Calculated properties

As measured, NiTa2O6 (P42/mnm) has an ordered moment of 1.6 μB (for Ni, 1.5 K, neutron powder diffraction). We ran vdW-DF2 on NiTa2O6 (P42/mnm) and found that its Ni spin moment is 1.57 μB.

Experimentally, F4LiLu (I41/a) has a = 5.123, c = 10.52 Å (single crystal). We ran r2SCAN0 on scheelite-type F4LiLu and found that its a is 5.087 Å and its c-axis lattice parameter is 10.487 Å.

When Li2SO4·H2O (P21) is calculated with HSEsol, the calculated minimum direct band gap is 7.71 eV.

In the lab, HgS8Sb4 (C2/c) shows a volume of 24.64 Å³/atom (diffraction). We ran vdW-DF2 on HgS8Sb4 (C2/c) and found that its cell volume per atom is 29 Å³/atom.

In the lab, CoAs3 (Im-3) shows a = 8.206 Å (skutterudite, 298 K). When skutterudite CoAs3 (Im-3) is calculated with HSEsol, the a is 8.095 Å.

When BaEr2ZnO5 (Pnma) is calculated with r2SCAN+D3 (remark: of the electrons alone, at long wavelengths), the refractive index (RI) is 2.05 and the birefringence Δn is 0.0188.

In the lab, HfN (Fm-3m) shows a shear modulus of 202 GPa (cubic), a Young's modulus of 530 GPa (fcc), a Poisson's ratio of 0.25 (cubic), a C11 of 679 GPa (rock salt) and a C12 of 119 GPa (rock salt). We ran rev-vdW-DF2 on rock-salt HfN (Fm-3m) and found that its rigidity modulus μ of the isotropic aggregate is 159 GPa, its tensile modulus (isotropic) is 402 GPa, its isotropic transverse contraction ratio is 0.263, its C11 is 622 GPa, its C12 is 114 GPa and its C13 is 114 GPa.

In the lab, Rb2CuVS4 (Fddd) shows a = 5.448, b = 13.31, c = 23.431 Å (X-ray diffraction, on the paper's own axes). We ran HSE06 on Rb2CuVS4 (Fddd) and found that its a is 5.462 Å, its lattice constant b is 13.579 Å and its c-axis lattice parameter is 23.806 Å.

In experiments on GeS (Pnma), the smallest direct gap is 1.6 eV (single crystal, room-temperature absorption). We ran CAM-B3LYP on α-GeS (structure relaxed with r2SCAN+rVV10) and found that its calculated minimum direct band gap is 4.30 eV.

In experiments on InNaO2 (R-3m), the band gap is 3.9 eV (rhombohedral delafossite, powder, diffuse reflectance spectroscopy). We ran G0W0 from r2SCAN on InNaO2 (R-3m) (at the r2SCAN geometry) and found that its calculated energy gap is 4.2 eV.

We ran PBE+D3 on half-Heusler HfCoSb (F-43m) and found that its formation energy per atom is -0.7 eV per atom.

Measurements on S3Tm2 (cubic) find a band gap of 2.43 eV. We ran G0W0 from HSE06 on bixbyite-type S3Tm2 (at the r2SCAN geometry) (remark: 4f levels left out) and found that its calculated energy gap is 4.0 eV.

Measurements on AlCNb2 (P63/mmc) find a longitudinal speed of sound of 7.165 km/s (211 MAX phase), a transverse speed of sound of 4.31 km/s (by ultrasonic pulse echo, on a polycrystal) and a Debye temperature of 540 K (polycrystal, calorimetric, low-temperature heat capacity). We ran OFR2 on AlCNb2 MAX phase (P63/mmc) and found that its longitudinal sound speed cl is 7.28 km/s, its transverse sound velocity is 4.27 km/s and its Debye characteristic temperature is 577 K.

Experiment gives AlN (P63mc) a volume of 10.43 Å³/atom (diffraction). We ran rVV10 on AlN (F-43m) and found that its cell volume per atom is 11 Å³/atom.

When Cs2KMnF6 (Fm-3m) is calculated with optB88-vdW, the cell volume per atom is 18 Å³/atom.

Measurements on Bi2Mo3O12 (P21/c) find a volume of 14.13 Å³/atom (296 K, diffraction). We ran HSEsol on Bi2Mo3O12 (P21/c) and found that its cell volume per atom is 14 Å³/atom.